FeMnGe (010) (Pmmn), film thickness 9.4 Å; r²SCAN; average nearest-neighbour interatomic distance: 2.480 Å; geometric slab thickness excluding atomic radii: 8.065 Å; closest atom–atom distance: 2.443 Å
ThSrK2Se4 (P2/m), substitutional cerium impurity at the thorium site, 1/4 substitution; DD-r²SCANH; calculated max. energy gap near EF: 2.537 eV; calculated electronic gap between occupied and empty levels: 2.537 eV
ZrNi2Si2 (I4/mmm), Li substituting for Ni, 1 in 10; r²SCAN+rVV10; density of states within about 0.4 eV of the Fermi energy: 0.500 states/eV per atom
InZnNO (010) (Pmc21), film thickness 17.4 Å; HSE; E_vac − E_CBM: 5.05 eV
Ta2Hf2Se7Te (Pm), neutral tantalum-site vacancy (site 2 of 2), 24-atom simulation cell; HISS; density of states within about 0.4 eV of the Fermi energy: 0.220 states/eV per atom
GaMgNO (100) (Pca21), film thickness 8.4 Å; GGA-PBEsol; IP: 5.10 eV
LaTeO4F (110) (C2/m), film thickness 11.8 Å; r²SCAN; E_vac − E_CBM: 5.22 eV
Ni3Pt2 (110) (I4/mmm), film thickness 7.6 Å; GGA-PBEsol; calculated bandgap energy: 0.00 eV
Sn4Fe4Ru3OsZr4 (P-43m); OFR2; density of states within about 0.4 eV of the Fermi energy: 0.323 states/eV per atom
WCo2SiGe (Cmcm); BEEF-vdW; polycrystalline transverse sound velocity: 2.072 km/s; elastic-constant Debye temperature TD: 296.5 K
GaNi2Ti2 (P4/mbm); GGA-PBEsol; density of states within about 0.4 eV of the Fermi energy: 0.656 states/eV per atom
chalcopyrite magnesium silicon arsenide; DD-RSH-CAM; calculated max. energy gap near EF: 1.883 eV; calculated electronic gap between occupied and empty levels: 1.883 eV; vs experiment: optical gap = 1.83 eV (at an unstated temperature)
HfCo4As2 (P42/mnm), (100) surface, 3.5 Å film; r²SCAN; magnetization M: 1.12 μB/atom
tetragonal YC2 (I4/mmm), F substituting for C, 1 in 16; HSE; ΔE_sub: -2.26 eV
sodium lanthanum titanate (Pmn21), neutral oxygen-site vacancy (site 2 of 4), 40-atom simulation cell, with respect to the elemental phases; MACE-MPA-0 (machine-learned potential); formation energy: 5.01 eV
Bi2AgF8 (110) (C2/m), film thickness 10.5 Å; HSE; calculated bandgap energy: 0.00 eV